| Compound | Symmetry | Method | Average volume per atom [Å^3/atom] | measured |
|---|---|---|---|---|
| SrPbBr3Cl | No. 25 | GGA-PBEsol | 31.2 | - |
| barium zinc arsenide (Ba2ZnAs2) | No. 72 | GGA-PBEsol | 29.6 | volume 30.14 Å³/atom (200 K, diffraction) |